DFT results

crystal & space group & system & functional & remark & top optical phonon [cm-1] & lab value \\
\hline
α-quartz SiO$_2$ & - & (0001) biaxial strain, ε$_∥$ = +3%, ε$_⊥$ = 0 & r2SCAN+D3(BJ)-ATM & without LO-TO splitting & 1168 & unstrained SiO2 (P3221): highest zone-centre phonon = 1157 cm⁻¹ (1.5 K, infrared reflectivity fit) \\
GaAlNP & Pmm2 & - & PBE & without LO-TO splitting & 547 & - \\
AlBN$_2$ & - & ultrathin sheet & PBE+D3 & without LO-TO splitting & 1269 & - \\
tetragonal Sr$_2$ZrSnO$_6$ & I4/m, no. 87 & - & rigid-ion Morse (force field) & without LO-TO splitting & 903 & - \\